Compound & Symmetry & Case & Theory & Remark & Result & experimental value \\
\hline
HfSnSSe$_{3}$ & #8 & - & HSE06+D3(BJ) & - & atomic volume 23.6 Å³/atom & - \\
Ti$_{4}$ZrN$_{4}$ & #87 & -4.5% biaxial strain parallel to (001) & GFN1-xTB (tight binding) & - & lowest zone-centre optic mode frequency (negative when imaginary) 206.8 cm^-1 & - \\
HfZr$_{3}$CN$_{3}$ & #221 & - & DFT-r2SCAN & - & DOS within ~0.2 eV of E$_{F}$ 0.276 states/eV per atom; G$_{H}$ 170.9 GPa; VRH-averaged elastic modulus E 421.3 GPa; elastic stiffness coefficient c$_{11}$ 553.1 GPa; elastic stiffness coefficient c$_{12}$ 117.6 GPa; elastic stiffness coefficient c$_{44}$ 145.2 GPa & - \\
MgCd$_{5}$S$_{2}$Te$_{4}$ & #156 & pressurized to 6 GPa & DFT-HSE06 & - & calculated direct band gap 1.133 eV & - \\
AgGaP$_{2}$Se$_{5}$S & #1 & - & HSE06+D3(BJ) & - & m$_{e}$* 0.24 m₀ & - \\
SrCa$_{2}$Ga$_{2}$As$_{4}$ & #12 & - & DFT-HSE06 & - & atomic volume 26.8 Å³/atom & - \\
chalcopyrite CuAlSe$_{2}$ & - & - & r2SCAN+SOC & - & formation energy from the elements -0.75 eV atom⁻¹ & - \\
FrNaCuPo$_{2}$ & #119 & - & PET-MAD-S 1.6 (machine-learned potential) & doubtful: it relaxed to a cell whose proportions differ from the given one's by over 8% & formation energy from the elements -0.47 eV atom⁻¹ & - \\
Ga$_{5}$Al$_{3}$Sb$_{8}$ & #38 & - & DFT-PBEsol & - & m$_{e}$* 0.03 m₀ & - \\
FeCo$_{4}$Zn$_{3}$ & #123 & - & HSE12s & - & calculated VBM–CBM gap 0.00 eV & - \\
NaIrS2 & P-3m1 & - & DFT-r2SCAN & - & calculated VBM–CBM gap 1.41 eV & - \\
CO & #198 & - & vdW-DF-C09 & without LO-TO splitting & top zone-centre optical mode 2064 cm^-1 & highest zone-centre phonon 2139 cm⁻¹ (Raman scattering) \\
CdGe$_{3}$C$_{2}$ & #156 & pressurized to 5 GPa & DFT (LDA) & - & atomic volume 15.1 Å³/atom & - \\
NaIrTe2 & P63/mmc & - & SCAN & - & calculated VBM–CBM gap 0.70 eV & - \\
FeGe$_{2}$ & #140 & pressurized to 3 GPa & DFT-PBEsol & without LO-TO splitting & top zone-centre optical mode 322 cm^-1 & - \\
Mg$_{3}$Sc$_{3}$Pt$_{2}$ & #189 & - & DFT-HSE06 & - & formation energy from the elements -0.77 eV atom⁻¹ & - \\
NaScS$_{2}$ & #160 & - & DFT-r2SCAN & - & formation energy from the elements -2.00 eV atom⁻¹ & - \\
wurtzite CdSe & - & +1% biaxial strain parallel to (10$\bar{1}$0) & Stillinger-Weber (force field) & - & atomic volume 28.1 Å³/atom & unstrained CdSe (P63mc): volume 28.05 Å³/atom (diffraction) \\
SrCaO$_{4}$ & #5 & - & WC & - & calculated direct band gap 3.260 eV & - \\
VPtGa$_{2}$ & #123 & - & DFT-HSE06 & - & DOS within ~0.2 eV of E$_{F}$ 0.453 states/eV per atom; mean Fermi velocity ⟨v$_{F}$⟩ 5.293 10⁵ m/s; G$_{H}$ 59.93 GPa; VRH-averaged elastic modulus E 161.9 GPa; elastic stiffness coefficient c$_{11}$ 349.2 GPa; elastic stiffness coefficient c$_{12}$ 54.62 GPa & - \\
Mg$_{3}$BN$_{3}$ & #123 & - & MS-PBEl & - & calculated direct band gap 0.702 eV & - \\
WAl$_{2}$ & #63 & pressurized to 6 GPa & DFT-PBEsol & without LO-TO splitting & top zone-centre optical mode 441 cm^-1 & - \\
Sr2SiO4 & Fddd & - & DFT-r2SCAN & - & static relative permittivity 8.2 & - \\
K2HfH6 & P-62m & +1% biaxial strain in the (0001) plane & DFT-r2SCAN & - & strain along the (0001) plane normal -0.178 % & - \\